Simulation summary

TaV₂WTe₈ (space group #44), at the lattice parameters of TaNb₂WTe₈ / rVV10 / D(E) averaged from about 0.4 eV below to about 0.4 eV above EF: 0.590 states/eV per atom / DOS spin polarization near EF: -0.29 % / maximum atom-resolved spin moment: 1.070 μ_B
Cu₂InGaS₄ (space group #121) / PET-MAD-S 1.6+D3(BJ) (machine-learned potential) / E_f: -0.73 eV/atom
CaBiSe₂F (space group #129) / SevenNet-l3i5 (machine-learned potential) / min. optical phonon freq. at Γ (imag. as negative): 22.12 cm-1
InAl₅P₂As₄ (space group #156) / DFT (LDA) / E_f: -0.44 eV/atom
BiSO (space group #139) / RPA@r2SCAN / E_f: -0.94 eV/atom
SnPt₂S₃Se₃ (space group #156) / r2SCAN+D3(BJ) / V/N: 21.5 Å³ per atom
SrHOBr (space group #186) / optB88-vdW / K0: 38 GPa
TiV₄Mo (space group #216) / DFT-PBEsol / D_calc: 6.855 g cm⁻³ / ⟨dNN⟩: 2.599 Å / cell parameter a: 6.958 Å / mean distance between the molybdenum site and the 16 closest atoms: 2.917 Å
Mg₃VCo₄ (space group #166) / DFT-PBEsol / calculated Eg: 0.00 eV
C₃H₁₂GaN (space group #160) / HSEsol / calculated Eg: 6.68 eV
Na₄SrCS (space group #187) / DFT-r2SCAN / D(E) averaged from about 0.2 eV below to about 0.2 eV above EF: 0.192 states/eV per atom
SnGe₅ (space group #8), 1.5 GPa / DFT-r2SCAN / cell parameter a: 15.21 Å / b lattice parameter: 4.071 Å / lattice parameter c: 9.747 Å / D_calc: 5.512 g cm⁻³ / ⟨dNN⟩: 2.470 Å / smallest first-neighbour distance of germanium: 2.418 Å
hexagonal La2O3 (space group P-3m1), +2% biaxial strain in the (11-20) plane / DFT (LDA) / V/N: 16.1 Å³ per atom [experiment: unstrained La2O3 (Ia-3): volume = 18.62 Å³/atom (diffraction)]
Sr2Rh4NiBi3 (space group P-4m2) / PBEsol+DMFT / largest screened d-shell local moment in the paramagnetic phase: 0.419 μ_B / maximum equal-time d-shell moment: 1.154 μ_B / ratio of the quasiparticle effective mass to the band mass: 1.570
Ca2Hf2S3O3 (space group Fmm2), on the lattice of Ca2Ti2S3O3 / DFT-PBEsol / ⟨dNN⟩: 2.175 Å / mean distance between the hafnium site and the 2 closest atoms: 1.955 Å
Rb₄NiO₄ (space group #12) / PET-OMat-S (machine-learned potential) / VRH shear modulus G: 10.46 GPa / isotropic Young's modulus in the Voigt–Reuss–Hill (VRH) scheme: 26.79 GPa / ν_VRH: 0.281 / vL (polycrystal): 2.938 km/s / isotropic aggregate VS: 1.622 km/s / Debye temperature from elastic constants: 193.3 K